First-principles data

According to DFT-r2SCAN, the Fe$_3$Ge$_4$Sb$_3$(211) surface (Im$\bar{3}$m) has a work function of 4.6 eV.

At the Boltzmann transport at a constant relaxation time (r2SCAN's bands fitted to HSE06's, with spin-orbit coupling) level, TiZnCu$_2$S$_4$ (I$\bar{4}$) (temperature: 300, bands: hse06, doping: 19) shows a Seebeck coefficient at 300 K and a hole concentration of 10¹⁹ cm⁻³ in the constant relaxation time approximation of 483 μV K⁻¹, a m*$_{cond}$ (10¹⁹ holes/cm³, 300 K) of 1.57 m_e, a N$_v$*K* (p-type, 10¹⁹ cm⁻³, 300 K) of 4.5, a (S²σ)_max for hole doping (CRTA, τ = 10 fs, T = 300 K) of 24.0 μW/(cm K²), a best-axis power factor S²σ at optimal hole doping at 300 K for a relaxation time of 10 fs of 28.1 μW/(cm K²) and a p-type power factor anisotropy at 300 K (best-axis peak over worst-axis value at the same doping) of 1.8.

According to DFT-r2SCAN, the (611) surface of SrHg3Ti4O12 (Im-3) has a surface energy σ of 1.1 J/m².

At the DFT-r2SCAN level, GaAuTi (R3m) shows a shear modulus G of 49 GPa and a Young's modulus E of 130 GPa.

At the DFT-r2SCAN level, BeMnB$_3$ (Cm) shows a calculated energy gap of 0.0 eV.

At the Meep, on r2SCAN with the gap of HSE06 level, Pb2ScSbO6 (R3) (gap: HSE06, wavelength: 197, period: 102, width: 31, height: 153) shows a WGP extinction ratio at 197 nm of 43.5 dB and a pass-axis transmittance of the wire grid at 197 nm of 26 %.

At the DFT-r2SCAN level, the (101) surface of Sc4Rh3Ir (I4/mmm) shows a work function of 3.6 eV.

At the DFT-r2SCAN level, Co$_2$Ba$_5$N$_4$ (P4/ncc) shows a D$_{calc}$ of 5.30 g cm⁻³, a formation energy with respect to competing phases of 11 meV per atom and a cohesion energy of 4.11 eV per atom.

According to r2SCANh, WMgO$_4$ (P$\bar{1}$) has a V/N of 13 Å^3/atom. Experiment gives WMgO4 (P2/c) a volume of 11.00 Å³/atom (diffraction).

At the Boltzmann equation in r2SCAN+rVV10 level, Sc$_2$Se$_2$S (R$\bar{3}$m) (temperature: 300) shows a BTE-calculated mean phonon thermal conductivity κ$_{ph}$ at 300 K using the r²SCAN functional of 5.46 W/m-K, a lowest directional κ$_L$ at 300 K (r2SCAN, phonon BTE) of 1.20 W/m-K, a lattice thermal conductivity anisotropy κ$_{max}$/κ$_{min}$ at 300 K (dispersion-corrected r2SCAN) of 6.3, a mean phonon Γ/ω (r2SCAN+vdW, 300 K) of 1.6 % and a coherence fraction κ$_C$/(κ$_P$ + κ$_C$) at 300 K from r2SCAN BTE calculations of 2.00 %.

According to r2SCAN+U, Fe3Ge2O8 (Pnnm) has a maximum local magnetic moment of 3.99 μB, a net magnetization of 0.00 T and an energy by which FM order is favored over the best competing order of -68 meV per magnetic atom.

At the DFT-r2SCAN level, NbAsO4 (Pna21) shows an E$_{form}$ of -2.2 eV per atom.

According to DFT-HSE06, PbMg$_4$GeV$_2$O$_{12}$ (I2$_1$2$_1$2$_1$) (temperature: 300) has a HSE06 lattice thermal conductivity along the most conductive direction at 300 K of 2.38 W/m-K, a directionally averaged lattice thermal conductivity κ$_L$ of the isotopically pure crystal at 300 K from the HSE06 phonon BTE of 2.05 W/m-K, a 4ph share of the total scattering rate of heat-carrying phonons at 300 K (HSE06 phonon BTE) of 8.2 %, a κ-weighted median phonon MFP (HSE06, BTE, 300 K) of 27.7 nm, an aa component of the lattice thermal conductivity tensor at 300 K (phonon Boltzmann equation, DFT-HSE06) of 2.11 W/m-K and a b-axis lattice thermal conductivity at 300 K (HSE06, phonon BTE) of 2.38 W/m-K.

According to DFT-r2SCAN, GaNi$_2$Sc$_7$ (P4$_2$/nmc) (wavelength: 633, thickness: 10) has a b* value of 5, a chroma √(a*² + b*²) of 5, a solar-weighted absorptance of a planar surface of 44 %, a light transmittance τ$_v$ of a layer of thickness 10 nm under daylight illumination of 25 %, a spectral bandwidth of optical hyperbolicity of 0.00 eV and a reflectance difference between polarizations at 633 nm of 3 points.

According to DFT-r2SCAN, the Be$_2$AcSmO$_5$(001) surface (C2) (remark: 4f levels left out) has an ionization potential (IP) of 3.5 eV.

At the DFT-r2SCAN level, the AlScY$_2$N(211) surface (P4/mmm) shows a surface energy σ of 1.5 J/m².